Calculated properties

Task: estimate the DFT (r2SCAN) result for zinc selenide (ZnSe) (Pmmn) (remark: without LO-TO splitting).
Answer: highest-frequency Γ mode without LO–TO splitting 240 1/cm
As measured, ZnSe (zinc blende, F-43m) has a highest zone-centre phonon of 205 cm⁻¹ (powder, 300 K, Raman scattering).

Q: What does PET-MAD-S 1.6 (machine-learned potential) give for distrontium cuprate (Sr2CuO3) (Immm) (uniaxial strain ∥ [001]: +2%)?
A: The wavenumber of the lowest-lying optical phonon at the Brillouin zone centre (negative if imaginary) is 118.0 1/cm.

Q: What does DFT (r2SCAN) give for MgScHf (I4mm)?
A: The ΔEf is -0.01 eV/atom.

Q: What does hybrid DFT (HSE06) give for AuAg3 (I4/mmm) (-1% (001) biaxial strain)?
A: The volume per atom is 17.5 Å³/atom.

Q: What does HSE06+D3(BJ) give for ZrTaSeTe3 (P3m1)?
A: The wavenumber of the lowest-lying optical phonon at the Brillouin zone centre (negative if imaginary) is 36.45 1/cm.

Q: What does hybrid DFT (HSE06) give for NbMoGe2 (Imm2)?
A: The ΔEf is -0.12 eV/atom.

Task: estimate the hybrid DFT (HSE06) result for NaCl-type magnesium telluride (+3% (111) biaxial strain).
Answer: calculated direct band gap 2.409 eV
Measurements on unstrained MgTe (F-43m) find a band gap of 3.67 eV (2 K).

Task: estimate the DFT (PBEsol) result for L12 TiCo3 ((001) biaxial strain, ε∥ = +1.5%, ε⊥ = 0).
Answer: calculated energy gap 0.00 eV